With r²SCAN, we obtain for FrRbAg2TeSe [No. 12] a cell volume per atom of 34.2 A^3/atom.
With PBEsol, we obtain for TaPd2Ga [No. 123] a (ρλ)_ab of 7.784 10⁻¹⁶ Ω m², a Poisson's ratio ν_H in the Hill approximation of 0.351, a polycrystalline P-wave velocity of 4.725 km/s, a shear sound speed (polycrystalline) of 2.263 km/s and a Debye temperature Θ_D from the average sound velocity of 307.4 K.
Calculations on K2PbSTe [No. 11] (strained +3.6% in shear between [100] and [010]) with PBEsol yield a static k value of 10.1.
With PBEsol, we obtain for Au2TeS [Cmc21] a cell volume per atom of 23.7 A^3/atom.
Calculations on BaGa2Se2Te2 [No. 66] with PBEsol (remark: without LO-TO splitting) yield a top zone-centre optical mode of 258 cm^-1.
With HSE06, we obtain for SrMg2H6 [No. 162] a calculated direct band gap of 4.027 eV.
With HSE06, we obtain for MgAg4Zn2Ga [No. 123] (in the MgPd4Zn2Ga lattice) a calculated energy gap of 0.00 eV.
With HSE06, we obtain for Ir2Hg5 [C2/m] a Debye temperature Θ_D from the average sound velocity of 155.8 K.
Calculations on YCu4Zn2 [No. 139] ((001) in-plane biaxial strain of +2.25%) with r²SCAN+SOC yield a near-Fermi-level density of states (DOS, window half-width ≈ 0.2 eV) of 0.449 states/eV per atom, a strain energy per atom of 10.12 meV per atom and a direction-averaged in-plane stress σ_ip (positive for tension) of 4.814 GPa.
Calculations on Ta4Cr [No. 166] with MACE-MPA-0 (machine-learned potential) yield a cell volume per atom of 16.7 A^3/atom.
With PBEsol+SOC, we obtain for full-Heusler CrCo2Al ((001) in-plane biaxial strain of -1%) a near-Fermi-level density of states (DOS, window half-width ≈ 0.2 eV) of 1.021 states/eV per atom, a largest on-site spin moment of 1.505 Bohr magnetons and a maximum absolute local orbital moment of 0.012 Bohr magnetons.
With GFN1-xTB (tight binding), we obtain for h-BN (strained +1.2% in shear between [11-20] and [0001]) (remark: doubtful: differences from other cells or methods may come from unequal k-meshes, smearings or other settings; without LO-TO splitting) a top zone-centre optical mode of 1255 cm^-1. Experiment gives unstrained BN (hexagonal, AA' stacking, P63/mmc) a highest zone-centre phonon of 1367 cm⁻¹ (infrared spectroscopy).
With SevenNet-0 (machine-learned potential), we obtain for Nb2W3Mo4 [No. 164] (remark: without LO-TO splitting) a top zone-centre optical mode of 213 cm^-1.
Calculations on Zr6PtCu [No. 200] with HISS yield a near-Fermi-level density of states (DOS, window half-width ≈ 0.2 eV) of 0.515 states/eV per atom.
With WC, we obtain for MgSiO3 post-perovskite ([010] axis strained by +2%, remaining dimensions unchanged) a strain energy per atom of 4.048 meV per atom and a uniaxial normal stress (compression negative) of 7.676 GPa.
Calculations on ScNbO4 [C2/c] with SevenNet-0 (machine-learned potential) yield a cell volume per atom of 11.4 A^3/atom.